karrooite (MgTi2O5) | DFT (LDA) | atomic volume: 11 A^3/atom [experiment: volume 11.37 Å³/atom (diffraction)]
rhombohedral CdPb3Se3Te (space group R3m, rhombohedral) | DFT-HSE06 | atomic volume: 33 A^3/atom
trigonal MgDyAlPb2 (space group P3m1, trigonal) | DFT-r2SCAN | atomic volume: 28 A^3/atom
monoclinic ordered Ta0.5Nb0.5PtPd4 (space group C2/m, monoclinic) | DFT-r2SCAN | atomic volume: 15 A^3/atom
GaAlN2 (space group P4/mmm), -1% biaxial strain in the (100) plane | DFT-PBEsol | atomic volume: 9 A^3/atom
NaK3TiS4 (space group P-43m) | PET-MAD-S 1.6 (machine-learned potential) | atomic volume: 44 A^3/atom
InGa4AlSb6 (space group P3m1) | PET-OMAD-S (machine-learned potential) | atomic volume: 30 A^3/atom
tetragonal TiMn2 (space group I4/mmm, tetragonal) | SCAN | atomic volume: 12 A^3/atom [experiment: TiMn2 (P63/mmc): volume 13.27 Å³/atom (diffraction)]
tetragonal Dy2AsO2 (space group I4/mmm, tetragonal) | DFT-PBEsol | atomic volume: 17 A^3/atom
rhombohedral Nb2AuC (space group R-3m, rhombohedral) | DFT (LDA) | atomic volume: 14 A^3/atom
orthorhombic Si3C (space group Imm2, orthorhombic), -4.5% (001) biaxial strain | DFT-r2SCAN | atomic volume: 14 A^3/atom
trigonal Ga2AlN2As (space group P3m1, trigonal) | vdW-DF-cx | atomic volume: 14 A^3/atom
hexagonal BiTeF (space group P6_3mc, hexagonal) | DFT (LDA) | atomic volume: 26 A^3/atom
trigonal SrZrF6 (space group P312, trigonal) | DFT-PBEsol | atomic volume: 18 A^3/atom
rhombohedral ordered SrTe0.25Se0.75 (space group R-3m, rhombohedral) | optPBE-vdW | atomic volume: 33 A^3/atom
orthorhombic TcPd2PtO6 (space group Cmmm, orthorhombic) | DFT-PBEsol | atomic volume: 11 A^3/atom
trigonal Pt3Si2 (space group P-3m1, trigonal) | DFT (LDA) | atomic volume: 16 A^3/atom
PdZn5 (space group P-62m) | DFT (LDA) | atomic volume: 13 A^3/atom
rhombohedral ordered CoPSe0.25S0.75 (space group R3, rhombohedral) | DFT-PBEsol | atomic volume: 13 A^3/atom
cubic MgTiCuZn (space group F-43m, cubic), P = 5 GPa | DFT-PBEsol | atomic volume: 14 A^3/atom
tetragonal K2BeGeTe4 (space group I-4, tetragonal), +1% (001) biaxial strain | PET-OMat-S (machine-learned potential) | atomic volume: 35 A^3/atom
D022 TiAl3 | DFT (LDA) | atomic volume: 15 A^3/atom
rhombohedral GaS (space group R-3m, rhombohedral), uniaxial strain ∥ [0001]: -1% | rev-vdW-DF2 | atomic volume: 22 A^3/atom [experiment: unstrained GaS (P63/mmc): volume 21.57 Å³/atom (diffraction)]
Cu4SO3 (space group I-42m) | DFT-HSE06 | atomic volume: 12 A^3/atom
Cd4SeTe3 (space group Cmmm) | DFT-r2SCAN | atomic volume: 27 A^3/atom
2H-BaNiO3, uniaxial strain ∥ [0001]: -2% | DFT-HSE06 | atomic volume: 13 A^3/atom [experiment: unstrained BaNiO3 (P63/mmc): volume 13.20 Å³/atom (diffraction)]
cubic BN | SCAN+rVV10 | atomic volume: 6 A^3/atom [experiment: volume 5.91 Å³/atom (diffraction)]
orthorhombic ordered Cd0.2Hg0.4Zn0.4Te (space group Imm2, orthorhombic) | Stillinger-Weber (force field) | atomic volume: 32 A^3/atom
cubic NbRhPb (space group F-43m, cubic) | rSCAN | atomic volume: 20 A^3/atom
tetragonal MgSe (space group I-4m2, tetragonal) | DFT (LDA) | atomic volume: 26 A^3/atom
rhombohedral La2O3 (space group R-3, rhombohedral) | DFT-PBEsol | atomic volume: 18 A^3/atom [experiment: La2O3 (Ia-3): volume 18.62 Å³/atom (diffraction)]
Hf6W3Pd2Au (space group Cmmm) | SOGGA | atomic volume: 18 A^3/atom